{"compound": "Ga3AlP2Sb2", "space_group": "R3m", "method": "DFT (LDA)", "remark": "without LO-TO splitting", "maximum zone-center phonon frequency (no LO-TO splitting) [1/cm]": 434}
{"compound": "Li7TaO6", "space_group": "R3", "system": "under uniaxial strain of +2.4% in the [0001] direction, other dimensions fixed", "method": "OFR2", "computed minimum direct band gap [eV]": 4.709}
{"compound": "ZnCd3STe3", "space_group": "R3m", "method": "DFT-r2SCAN", "formation energy [eV atom⁻¹]": -0.59}
{"compound": "HfAlC2", "space_group": "P4/mmm", "system": "under uniaxial strain of +2.4% in the [001] direction, other dimensions fixed", "method": "PET-MAD-S 1.6 (machine-learned potential)", "remark": "without LO-TO splitting", "maximum zone-center phonon frequency (no LO-TO splitting) [1/cm]": 647}
{"compound": "MgZr2Rh", "space_group": "P4mm", "system": "at a pressure of 3 GPa", "method": "DFT-r2SCAN", "electronic density of states near the Fermi level (within about 0.2 eV) [states/eV per atom]": 0.449, "average band velocity magnitude at EF [10⁵ m/s]": 4.299}
{"compound": "magnesium monosulfide (MgS)", "space_group": "P42/mnm", "method": "DFT (LDA)", "ε(0)": 6.4, "experimental value": "MgS (rock salt, Fm-3m): static permittivity = 11"}
{"compound": "c-boron nitride", "system": "uniaxial strain ε = +3.6% along [111]", "method": "non-SCC DFTB (tight binding)", "V/N [Å³ per atom]": 6.5, "experimental value": "unstrained BN (F-43m): volume = 5.91 Å³/atom (diffraction)"}
{"compound": "elemental phosphorus (P)", "space_group": "R-3m", "system": "at a pressure of 6 GPa", "method": "PET-OMat-S+D3(BJ) (machine-learned potential)", "lowest zone-centre optic mode frequency (negative when imaginary) [1/cm]": 100.0}
{"compound": "Fr2Ga2Sb2O", "space_group": "C2/m", "method": "DFT-PBEsol", "remark": "without LO-TO splitting", "maximum zone-center phonon frequency (no LO-TO splitting) [1/cm]": 610}
{"compound": "CdSe", "space_group": "Fm-3m", "system": "-2% biaxial strain in the (001) plane", "method": "DFT-HSE06", "remark": "doubtful", "computed minimum direct band gap [eV]": 2.044, "experimental value": "unstrained CdSe (α, P63mc): band gap = 1.74 eV (298 K)"}
{"compound": "YAgZnAl2", "space_group": "I4mm", "method": "DFT (LDA)", "formation energy [eV atom⁻¹]": -0.42}
{"compound": "ordered Si0.5Ge0.125Sn0.375", "space_group": "P2", "method": "DFT-PBEsol", "transverse wave speed cT in a polycrystalline solid [km s⁻¹]": 2.937, "θD from the mean sound velocity [K]": 330.8}
{"compound": "YCr2SiP", "space_group": "I4mm", "method": "DFT-PBEsol", "remark": "not the ground state", "incompressibility [GPa]": 152}
{"compound": "Na6Ga2As3P", "space_group": "Cm", "method": "AM05", "remark": "doubtful: it includes the strain energy of another functional's geometry", "formation energy [eV atom⁻¹]": -0.40}
{"compound": "YGaSe2", "space_group": "Pm", "method": "DFT-HSE06", "computed minimum direct band gap [eV]": 1.044, "hole effective mass (harmonic mean over directions) [m₀]": 0.127}
{"compound": "LiAuO2", "space_group": "C2/m", "method": "HSE06+BSE", "electron–hole binding energy of the lowest direct excitonic state [eV]": 1.135}